Computed values

MnAu₆Al (#139); r²SCAN; principal component of the electric field gradient at the manganese site 0.50 ×10²¹ V/m²; quadrupole asymmetry parameter for manganese 0.00; Mn quadrupolar coupling constant C_Q (absolute value) 4.00 MHz; highest ν_NQR(Mn) 1.20 MHz; principal component of the electric field gradient at the aluminum site 0.44 ×10²¹ V/m²; quadrupole asymmetry parameter for aluminum 0.00
Cu2HfCl6 (C2/c); r²SCAN+rVV10; principal component of the electric field gradient at the copper site -8.00 ×10²¹ V/m²; quadrupole asymmetry parameter for copper 0.42; Cu quadrupolar coupling constant C_Q (absolute value) 42.6 MHz; highest ν_NQR(Cu) 21.9 MHz; principal component of the electric field gradient at the hafnium site -8.72 ×10²¹ V/m²; quadrupole asymmetry parameter for hafnium 0.22
Sc₄Ni₇Ge₆ (#229); r²SCAN; principal component of the electric field gradient at the scandium site 4.97 ×10²¹ V/m²; quadrupole asymmetry parameter for scandium 0.00; Sc quadrupolar coupling constant C_Q (absolute value) 26.4 MHz; highest ν_NQR(Sc) 5.67 MHz; principal component of the electric field gradient at the germanium site 5.12 ×10²¹ V/m²; quadrupole asymmetry parameter for germanium 0.00
IrPtGe4 (I41/amd); r²SCAN; principal component of the electric field gradient at the germanium site -4.25 ×10²¹ V/m²; quadrupole asymmetry parameter for germanium 0.97; Ge quadrupolar coupling constant C_Q (absolute value) 20.1 MHz; highest ν_NQR(Ge) 3.08 MHz
Ta₄FeSi₃ (#140); r²SCAN; principal component of the electric field gradient at the tantalum site 10.9 ×10²¹ V/m²; quadrupole asymmetry parameter for tantalum 0.12; Ta quadrupolar coupling constant C_Q (absolute value) 832 MHz; highest ν_NQR(Ta) 178 MHz; principal component of the electric field gradient at the iron site -4.49 ×10²¹ V/m²; quadrupole asymmetry parameter for iron 0.00
1T-NbSe2 (P-3m1); r²SCAN+rVV10; principal component of the electric field gradient at the niobium site -7.64 ×10²¹ V/m²; quadrupole asymmetry parameter for niobium 0.00; Nb quadrupolar coupling constant C_Q (absolute value) 59.1 MHz; highest ν_NQR(Nb) 9.85 MHz; principal component of the electric field gradient at the selenium site -3.53 ×10²¹ V/m²; quadrupole asymmetry parameter for selenium 0.00 [lab value: NbSe2 (P63/mmc): quadrupole coupling = 62 MHz (for Nb, roughly, for ⁹³Nb, above the charge-density-wave transition, by nuclear magnetic resonance)]
Co₅Zn (#189); r²SCAN; principal component of the electric field gradient at the zinc site -0.33 ×10²¹ V/m²; quadrupole asymmetry parameter for zinc 0.00; Zn quadrupolar coupling constant C_Q (absolute value) 0.959 MHz; highest ν_NQR(Zn) 0.288 MHz
Cs₂CaHgSb₂ (#72); r²SCAN+rVV10; principal component of the electric field gradient at the cesium site -4.47 ×10²¹ V/m²; quadrupole asymmetry parameter for cesium 0.33; Cs quadrupolar coupling constant C_Q (absolute value) 0.371 MHz; highest ν_NQR(Cs) 0.079 MHz; principal component of the electric field gradient at the calcium site 1.92 ×10²¹ V/m²; quadrupole asymmetry parameter for calcium 0.80